Calculated properties

PET-OMat-S (machine-learned potential) predicts that WCo4Ni3 intermetallic in #115 has a C44 of 142.3 GPa, a Poisson's ratio (Hill) of 0.290, a longitudinal sound velocity v_l (polycrystalline) of 5.601 km/s, a S-wave velocity of the polycrystalline material of 3.044 km/s and a Θ_D (elastic) of 449.8 K. As measured, PbCsCl3 (Pm-3m) has a C44 of 5.04 GPa (by ultrasound), a Poisson's ratio of 0.373 (cubic perovskite, single crystal, 323 K, isotropic Hill average from single-crystal elastic constants, ultrasonic pulse), a longitudinal speed of sound of 2.594 km/s (cubic perovskite, single crystal, 323 K, isotropic Hill average from single-crystal elastic constants, ultrasonic pulse), a transverse speed of sound of 1.166 km/s (cubic perovskite, 323 K, isotropic Hill average from single-crystal constants, pulse ultrasonic elastic constants) and a Debye temperature of 119 K (cubic perovskite, 323 K, from elastic constants, from Hill average velocities, pulse ultrasonic elastic constants). MS2 predicts that cubic PbCsCl3 in #221 has a C44 of 5.36 GPa, a Poisson's ratio (Hill) of 0.317, a longitudinal sound velocity v_l (polycrystalline) of 3.077 km/s, a S-wave velocity of the polycrystalline material of 1.594 km/s and a Θ_D (elastic) of 160.3 K. DFT-PBE predicts that tin silicide (SnSi5) in #156 has a C44 of 45.04 GPa, a Poisson's ratio (Hill) of 0.233, an estimated Vickers hardness (empirical correlation) of 7.260 GPa, a longitudinal sound velocity v_l (polycrystalline) of 6.615 km/s, a S-wave velocity of the polycrystalline material of 3.904 km/s and a Θ_D (elastic) of 454.6 K. MACE-MPA-0 (machine-learned potential) gives scandium gallium aluminum oxide (ScGa2AlO6) in #146 a C44 of 75.04 GPa, a Poisson's ratio (Hill) of 0.301, a longitudinal sound velocity v_l (polycrystalline) of 7.683 km/s, a S-wave velocity of the polycrystalline material of 4.096 km/s and a Θ_D (elastic) of 630.0 K. PBEsol+D3(BJ) gives Ga3SbAs2 in P3m1 (remark: doubtful) a C44 of 33.25 GPa, a Poisson's ratio (Hill) of 0.281, an estimated Vickers hardness (empirical correlation) of 5.036 GPa, a longitudinal sound velocity v_l (polycrystalline) of 4.483 km/s, a S-wave velocity of the polycrystalline material of 2.473 km/s and a Θ_D (elastic) of 282.9 K. MACE-MPA-0 (machine-learned potential) gives Hg3PbSeTe3 in #123 a C44 of 11.21 GPa. SevenNet-0 (machine-learned potential) gives CoAl2 intermetallic in #164 a C44 of 30.46 GPa, a Poisson's ratio (Hill) of 0.419, a longitudinal sound velocity v_l (polycrystalline) of 6.819 km/s, a S-wave velocity of the polycrystalline material of 2.543 km/s and a Θ_D (elastic) of 359.4 K. MACE-MPA-0 (machine-learned potential) gives NiFe9 intermetallic in #187 a C44 of 35.47 GPa, a Poisson's ratio (Hill) of 0.185, a longitudinal sound velocity v_l (polycrystalline) of 4.018 km/s, a S-wave velocity of the polycrystalline material of 2.497 km/s and a Θ_D (elastic) of 370.6 K. Experiment gives Mo (Im-3m) a C44 of 110 GPa (single crystal, 293 K, ultrasonic), a Poisson's ratio of 0.32 (isotropic), a longitudinal speed of sound of 6.25 km/s (bcc), a transverse speed of sound of 3497 m/s (bcc, polycrystal) and a Debye temperature of 460 K (calorimetric, natural isotopic composition). DFT (r2SCAN) gives Mo a C44 of 106.8 GPa, a Poisson's ratio (Hill) of 0.299, a longitudinal sound velocity v_l (polycrystalline) of 6.619 km/s, a S-wave velocity of the polycrystalline material of 3.543 km/s and a Θ_D (elastic) of 470.7 K. PET-OMat-S (machine-learned potential) predicts that Zn8Se7Te in R3m has a C44 of 23.05 GPa. PET-OMAD-S (machine-learned potential) gives Li7TaO6 in R3 a C44 of 77.79 GPa, a Poisson's ratio (Hill) of 0.231, a longitudinal sound velocity v_l (polycrystalline) of 6.551 km/s, a S-wave velocity of the polycrystalline material of 3.873 km/s and a Θ_D (elastic) of 610.5 K. DFT (LDA) predicts that BiSbSe3 in #160 has a C44 of 35.80 GPa and a Poisson's ratio (Hill) of 0.242.